formula & symmetry & system & measured & method & remark & result \\
\hline
Si: the Si(001) surface with 4 Cl and 2 Si added, structure 624bbf & - & - & - & r2SCAN & - & energy difference ΔE with respect to the starting configuration -0.87 eV \\
Al2O3: α-Al2O3 with 1 F and 2 O added, in charge state −1, structure 56622f & - & - & - & our DFT code (PBEsol) & - & energy difference ΔE with respect to the starting configuration -0.67 eV \\
NaCl-type PrP & - & - & - & PBEsol & - & E$_{form}$ -1.53 eV per atom \\
monoclinic KAs$_{2}$F$_{7}$ & P2$_{1}$/c, #14 & - & - & r2SCAN+rVV10 & - & E$_{form}$ -2.50 eV per atom \\
tetragonal PrNiBC & P4/nmm, #129 & - & - & r2SCAN & - & mean atomic volume 13.4 Å3/atom \\
CaHPO4 & Cc & - & - & r2SCAN & - & calculated band gap 6.09 eV \\
monoclinic SrBr$_{2}$·2H$_{2}$O & C2/c, #15 & - & - & r2SCAN+rVV10 & - & net magnetic moment μ 0.00 μB/atom \\
hexagonal intermetallic BaCu & P6$_{3}$/mmc, #194 & - & - & PBE & - & calculated band gap 0.00 eV \\
rhombohedral SnCO$_{3}$ & R$\bar{3}$c, #167 & - & - & r2SCAN & - & calculated band gap 3.12 eV \\
monoclinic ThTeIF & P2$_{1}$/m, #11 & - & - & r2SCAN+D4 & - & volumetric mass density 7.59 g/cm³ \\
hexagonal intermetallic Lu$_{3}$CoGa$_{5}$ & P$\bar{6}$2m, #189 & - & - & r2SCAN & - & net magnetic moment μ 0.00 μB/atom \\
Cu: the Cu(111) surface with 1 Cl, 2 Cu and 1 S added, structure c39717 & - & - & - & our DFT code (PBEsol) & - & energy difference ΔE with respect to the starting configuration -0.19 eV \\
monoclinic Ta$_{2}$TcRhAs$_{2}$ (tantalum technetium rhodium arsenide) & P2$_{1}$/m, #11 & (1 1 $\bar{1}$) face & - & PET-MAD, on structures that it relaxed and DFT didn't & on (11−1), nearest to Ta & E$_{a}$(N$_{2}$(g) dissociative adsorption, MLIP//MLIP) 0.60 eV; activation energy for N$_{2}$* dissociation (ML potential energies and geometries) 1.41 eV; energy of the N$_{2}$ dissociation transition state, optimised and evaluated with a machine-learned interatomic potential 0.60 eV \\
monoclinic Be$_{2}$InF$_{7}$ (beryllium indium fluoride) & P2$_{1}$, #4 & - & - & r2SCAN+rVV10, averaged at 300 K & - & mean hole effective mass m$_{h}$* 23.83 m₀ \\
rhombohedral TlCa$_{2}$BiO$_{6}$ (thallium calcium bismuth oxide) & R3, #146 & - & - & r2SCAN & - & calculated band gap 1.83 eV \\
rhombohedral GaAlO$_{3}$ (gallium aluminum oxide) & R3c, #161 & - & - & r2SCAN & - & mean atomic volume 9.0 Å3/atom \\
tetragonal HgInGaS$_{4}$ (mercury indium gallium sulfide) & I$\bar{4}$, #82 & (1 0 0) face & - & band alignment in G0W0 (on r2SCAN's bands) & - & quasiparticle ionisation energy (IE) from G_0W_0 7.90 eV; E$_{vac}$ − E$_{CBM}$ (G0W0, most stable face) 5.23 eV \\
MoSe$_{2}$ containing 10^18.5 As atoms/cm³, grown at 650 °C and anion richness 0.3 (0 = anion-poor, 1 = anion-rich) & - & - & - & VASP (PBEsol) & - & log₁₀ of the hole density in cm⁻³ 18.09; E$_{A}$ − E$_{V}$ 0.0894 eV; log₁₀ of the solute saturation concentration in cm⁻³ 19.04; dopant supersaturation -0.135 eV \\
hexagonal RbBaBiF$_{6}$ (rubidium barium bismuth fluoride) & P$\bar{6}$, #174 & - & - & r2SCAN & - & volumetric mass density 6.14 g/cm³; signed distance to the hull of all other phases (positive above) 19 meV atom⁻¹; cohesive energy 4.38 eV per atom \\
hexagonal ZrTa$_{2}$B$_{6}$ (zirconium tantalum boride) & P6/mmm, #191 & - & - & r2SCAN & - & volumetric mass density 10.11 g/cm³; signed distance to the hull of all other phases (positive above) 38 meV atom⁻¹; cohesive energy 7.34 eV per atom; D(E$_{F}$) 0.24 per eV per atom \\
hexagonal SrGa$_{2}$O$_{4}$ (strontium gallium oxide) & P6$_{3}$22, #182 & - & - & r2SCAN & - & net magnetic moment μ 0.00 μB/atom \\
SnSe containing 10^17.5 Na atoms/cm³, grown at 400 °C and anion richness 1 (0 = anion-poor, 1 = anion-rich) & - & - & - & VASP (PBEsol with hybrid band edges) & in holes, at the solubility limit & log10 of the doping limit in cm⁻³ 19.78 \\
tetragonal CsSn$_{2}$Br$_{4}$Cl & I4/mcm, #140 & - & - & r2SCAN+rVV10 & - & mean atomic volume 32.6 Å3/atom \\
ZrGeTe & Cmcm & - & ZrGeTe (P4/nmm): volume = 21.42 Å³/atom (diffraction) & PBE & - & mean atomic volume 26.6 Å3/atom \\